First-principles data

2H-MoTe₂, pressure: 1.5 GPa by rev-vdW-DF2 (remark: without LO-TO splitting) => top zone-centre optical mode 288 1/cm [measured: MoTe2 (P63/mmc) at ambient pressure: highest zone-centre phonon = 290 cm⁻¹ (micro-Raman)]
InFeO₃ (P6₃/mmc, no. 194), strained +1.8% in shear between [0001] and [112̄0] by LDA => average nearest-neighbor distance ⟨d_NN⟩ 1.938 Å, distance from oxygen to the closest atom in its first coordination shell 1.882 Å, longest O–neighbour distance in the first coordination sphere 1.890 Å
ZrHf2O6 (C222) by PBE => enthalpy of formation -3.27 eV per atom
AuInSeTe (P3m1), at 4 GPa by SevenNet-l3i5 (machine-learned potential) => atomic volume 29.4 Å^3/atom
ordered PbS₀.₅Se₀.₅, 2D sheet, under an in-plane biaxial strain of +0.5% by PBE (remark: doubtful) => hole effective mass (harmonic mean over directions) 0.225 m_e
4H-SiC (P6₃mc, no. 186), under uniaxial strain of +3% in the [0001] direction, other dimensions fixed by PBE => lowest q = 0 optical phonon frequency ν_opt (minus sign if imaginary) 189.6 1/cm, direction-averaged optical dielectric constant 7.240, n_avg (long-wavelength limit, mean over directions) 2.691, linear birefringence (e-ray index minus o-ray index) 0.104 [measured: SiC (4-layer polytype, P63mc): size of the birefringence = 0.0543 (doped, at 584 nm, interference fringes in a prism); unstrained SiC (4-layer polytype, P63mc): electronic permittivity = 6.56 (in the basal plane, long-wavelength limit of Cauchy fit to measured indices); unstrained SiC (4H, P63mc): refractive index = 2.6]
GaB2N2P (Cm) by PBEsol (remark: doubtful) => hole effective mass (harmonic mean over directions) 0.488 m_e
RbAu₄Ga₆ (P6̄m2, no. 187) by PBEsol => near-Fermi-level density of states (DOS, window half-width ≈ 0.4 eV) 0.307 states/eV per atom
layered LiCoO₂ (R3̄m, no. 166) by r2SCAN => elastic stiffness constant C33 242.3 GPa, elastic stiffness constant C44 67.40 GPa, ν_H 0.242, longitudinal sound velocity v_l (polycrystalline) 7.666 km s⁻¹, transverse wave speed c_T in a polycrystalline solid 4.472 km s⁻¹, Debye temperature from elastic wave velocities 740.2 K [measured: Poisson's ratio = 0.24 (pulse-echo ultrasound), longitudinal speed of sound = 6.961 km/s (polycrystal, 95% dense, ultrasonic pulse-echo), transverse speed of sound = 4.088 km/s (polycrystal, 95% dense, ultrasonic pulse-echo)]
1T-HfSe₂ (P3̄m1, no. 164), uniaxial strain ε = -1.5% along [112̄0] by PBEsol0 => calculated direct band gap 2.695 eV [measured: unstrained HfSe2 (1T, P-3m1): smallest direct gap = 2.02 eV (reflectivity)]
La₂RuAlO₆ (P4/mmm, no. 123), pressure: 3 GPa by PBEsol => atomic volume 11.3 Å^3/atom
zinc-blende AlAs (F-43m) by PBE => atomic volume 23.6 Å^3/atom [measured: volume = 22.67 Å³/atom (diffraction)]
Sr₂ZrGeO₆ (Fm3̄m, no. 225) by PBE0@PBE => calculated band gap E_g 6.71 eV
BaZr₃O₆ (P4/mmm, no. 123) by MACE-MPA-0 (machine-learned potential) => atomic volume 14.8 Å^3/atom
K₂PbSnO₃ (C2, no. 5), biaxial ε_∥ = -1%, (001) plane by PBEsol => longest K–neighbour distance in the first coordination sphere 3.014 Å, out-of-plane strain ε_⊥ for the (001) orientation 0.577 %
Na3Sb (Pmm2), +1.6% uniaxial strain along [010] by SCAN (remark: doubtful) => near-Fermi-level density of states (DOS, window half-width ≈ 0.2 eV) 0.213 states/eV per atom, mean Fermi velocity ⟨v_F⟩ 7.070 10⁵ m/s
Li₅Mn₂Fe₅O₁₂ (C2, no. 5) by PBE+U => maximum local spin moment 4.250 μB
Ta₂O₅ (Cmmm, no. 65), pressure: 7.5 GPa by PET-MAD-S 1.6 (machine-learned potential) => atomic volume 13.3 Å^3/atom [measured: Ta2O5 (Pmmm) at ambient pressure: volume = 12.73 Å³/atom (diffraction)]
HfNbTi₂O₈ (Cmm2, no. 35), pressure: 10 GPa by r2SCAN => maximum local spin moment 0.377 μB
GeTiO₄ (P6₃mc, no. 186) by r2SCAN => atomic volume 22.5 Å^3/atom
lithium niobate-type ZnGeO₃, biaxial ε_∥ = -1%, (101̄0) plane by HSE06@PBE => calculated direct band gap 3.195 eV
ordered HfSnSe₁.₅S₂.₅ (Cm, no. 8), strained +3% in shear between [010] and [100] by PBE+D3(BJ) => average nearest-neighbor distance ⟨d_NN⟩ 2.574 Å, distance from selenium to the closest atom in its first coordination shell 2.645 Å, longest Se–neighbour distance in the first coordination sphere 2.741 Å
BiSbS₃ (Cm, no. 8) by PBE+D3(BJ) => atomic volume 24.2 Å^3/atom
ordered Sr₀.₅Ca₀.₅Br₂ (P4/nmm, no. 129) by r²SCAN+D3(BJ) => density 3.706 g/cm^3, average nearest-neighbor distance ⟨d_NN⟩ 2.904 Å, length of lattice vector a 5.612 Å, c-axis lattice parameter 12.73 Å, mean distance d_avg of the 5 nearest atoms from the Ca site 2.806 Å
In5GaAl2N6Sb2 (Pm) by r2SCAN => mean distance d_avg of the 4 nearest atoms from the N site 2.048 Å
Ta₃Se₅S, 2D sheet by PBE => enthalpy of formation -0.86 eV per atom
ScCuS₂ (P3m1, no. 156), uniaxial strain ε = -0.8% along [0001] by PBEsol => length of lattice vector a 3.710 Å, c-axis lattice parameter 5.870 Å, density 4.096 g/cm^3, average nearest-neighbor distance ⟨d_NN⟩ 2.320 Å, distance from sulfur to the closest atom in its first coordination shell 2.240 Å, longest S–neighbour distance in the first coordination sphere 2.525 Å [measured: unstrained ScCuS2 (trigonal, P3m1): a = 3.729, c = 6.099 Å]
RuCoNi₂Si₈ (P2/m, no. 10) by PBEsol (remark: doubtful: it includes the strain energy of another functional's geometry) => enthalpy of formation -0.46 eV per atom
cubic SrTiO₃ by GW (G₀W₀@LDA) => calculated band gap E_g 3.28 eV [measured: band gap = 3.22 eV (ellipsometry)]
Cs₂SiF₆ (Fm3̄m, no. 225), under uniaxial strain of +2% in the [111] direction, other dimensions fixed by PBEsol => total energy per atom referenced to zero strain 0.661 meV/atom, uniaxial tensile stress (negative in compression) 0.517 GPa
TiO₂ (Fd3̄m, no. 227) by PBE => density 1.794 g/cm^3, average nearest-neighbor distance ⟨d_NN⟩ 1.817 Å, length of lattice vector a 8.394 Å, mean distance d_avg of the 4 nearest atoms from the Ti site 1.817 Å [measured: TiO2 (rutile, P42/mnm): density = 4260 kg/m³ (298 K)]
TiTa (Cmmm) by PET-OMAD-S (machine-learned potential) => atomic volume 17.0 Å^3/atom